First-principles data

## TiSn3S7Se (R3m), +1% uniaxial strain along [0001]
HSE06 results
conduction-band effective mass: 0.49 mₑ

## orthorhombic MgNi₂O₃ (Cmmm), keeping the MgCu₂O₃ lattice
PBEsol results
density of electronic states g(E) within roughly 0.2 eV on either side of the Fermi level: 0.829 states/eV per atom
spin polarization near the Fermi level: -50.86 %
largest local magnetic moment (spin contribution): 0.420 Bohr magnetons

## tetragonal Ni₃Fe (I4/mmm)
PBEsol results
density: 9.088 g/cm3
mean nearest-neighbor separation: 2.464 Å
length of lattice vector a: 3.485 Å
lattice parameter c: 6.979 Å
Fe-site bond length averaged over the 12 nearest neighbours: 2.465 Å

## monoclinic LiVBr₄ (P2/m), two-up, one-down spin sequence
LDA results
theoretical band-gap energy: 0.0 eV

## trigonal InGeS₃ (P3̄1m)
r2SCAN+D3(BJ) results
harmonic mean of the directional hole effective masses: 1.242 mₑ
VRH shear modulus G: 19.48 GPa
Hill-averaged Young's modulus: 49.22 GPa
single-crystal elastic constant C11: 123.5 GPa
single-crystal elastic constant C12: 38.26 GPa

## Ru2PtAl3 (P4/mmm)
WC results
theoretical band-gap energy: 0.0 eV

## monoclinic Sn₂Cd₄Se₃Te₃ (Cm)
r2SCAN results
formation energy: -0.4 eV per atom

## orthorhombic HfTi₂VO₈ (C222), +1.6% (100) biaxial strain
HSE06 results
theoretical band-gap energy: 2.5 eV

## orthorhombic Cd₄SSe₃ (Pmm2)
PBEsol+D3(BJ) results
conduction-band effective mass: 0.06 mₑ

## ZrV2C2 (Immm)
MACE-MPA-0 (machine-learned potential) results
VRH shear modulus G: 111.9 GPa
Hill-averaged Young's modulus: 278.9 GPa
ν (Hill average): 0.246
polycrystalline P-wave velocity: 7.516 km s⁻¹
speed of sound (shear waves, polycrystal): 4.363 km s⁻¹
ΘD (elastic): 625.0 K

## cubic Mn₇Ge (Fm3̄m)
PET-OMat-S (machine-learned potential) results
lowest q = 0 optical phonon frequency ν_opt (minus sign if imaginary): 94.15 cm⁻¹

## monoclinic W₂Au (C2/m)
r2SCAN results
density: 19.03 g/cm3
mean nearest-neighbor separation: 2.688 Å
length of lattice vector a: 10.29 Å
length of lattice vector b: 3.312 Å
lattice parameter c: 6.047 Å
angle between the a and c axes of the conventional cell: 106.9 °

## Ni2SiO4 (Fd-3m)
HSE06 results
harmonic mean of the directional hole effective masses: 1.153 mₑ
largest local magnetic moment (spin contribution): 1.714 Bohr magnetons
measured: Ni2SiO4 (Pnma): ordered moment = 2.08 μB (for Ni, 2 K, neutron powder diffraction)

## cubic WCo₄Al (F4̄3m)
HSE03 results
remark: doubtful: the cell isn't fully relaxed
lowest q = 0 optical phonon frequency ν_opt (minus sign if imaginary): -296.1 cm⁻¹

## orthorhombic CoCu₃ (Pmmn)
PBEsol results
remark: not the ground state
volume: 11 A^3/atom

## rhombohedral Bi₃S₄ (R3̄m), +1.6% (0001) biaxial strain
rVV10 results
density of electronic states g(E) within roughly 0.2 eV on either side of the Fermi level: 0.355 states/eV per atom
strain energy: 3.356 meV per atom
average in-plane stress (σxx + σyy)/2 (tensile > 0): 1.350 GPa

## monoclinic CaTe₂O₅ (C2/c)
PBEsol results
formation energy: -1.7 eV per atom

## tetragonal Ba₃V₂O₆ (I4/mmm)
HSE06 results
magnetization M: 0.4 μB per atom

## orthorhombic MgAgHg₂Te₄ (Ama2)
HSEsol results
density of electronic states g(E) within roughly 0.4 eV on either side of the Fermi level: 0.388 states/eV per atom

## CI4 (C2/c), at 8 GPa
LDA results
volume: 26 A^3/atom

## delafossite LaCuO2 (R-3m), -1.6% biaxial strain in the (10-10) plane
PBEsol results
conduction-band effective mass: 0.69 mₑ

## RbAuF4 (P4/mmm), at 2.5 GPa
HSE06 results
theoretical band-gap energy: 0.0 eV

## tetragonal Ba₂HgSe₂F₂ (P4̄m2)
PBEsol results
single-crystal elastic constant C13: 39.34 GPa
single-crystal elastic constant C33: 57.15 GPa
single-crystal elastic constant C44: 30.96 GPa
ν (Hill average): 0.292
polycrystalline P-wave velocity: 3.525 km s⁻¹
speed of sound (shear waves, polycrystal): 1.911 km s⁻¹

## monoclinic Co₄PdFe (Cm)
PBEsol results
volume: 11 A^3/atom

## Cs2PbHfSe4 (P2/m)
PBEsol results
lowest q = 0 optical phonon frequency ν_opt (minus sign if imaginary): 36.71 cm⁻¹

## rhombohedral KLiHgAs (R3m)
LDA results
volume: 25 A^3/atom

## Hf₃TiS₈, two-dimensional structure, biaxial in-plane strain ε = -1.5%
HISS results
VBM depth below vacuum: 7.1 eV

## orthorhombic LaYNi₂Ge₄ (Amm2), +0.75% (001) biaxial strain
PET-OMAD-S (machine-learned potential) results
volume: 18 A^3/atom

## orthorhombic Fe₁₄CoPb (Cmmm)
PBEsol results
volume: 12 A^3/atom

## MnPd8 (I4/mmm), spins ferromagnetic
PBEsol results
length of lattice vector a: 8.204 Å
lattice parameter c: 3.862 Å
density: 11.58 g/cm3
mean nearest-neighbor separation: 2.707 Å

## hexagonal Zr₄MoN₃ (P6₃/mmc)
mBEEF results
theoretical band-gap energy: 0.0 eV

## MnCu2 (Pnma)
BEEF-vdW results
density of electronic states g(E) within roughly 0.4 eV on either side of the Fermi level: 0.650 states/eV per atom
largest local magnetic moment (spin contribution): 3.158 Bohr magnetons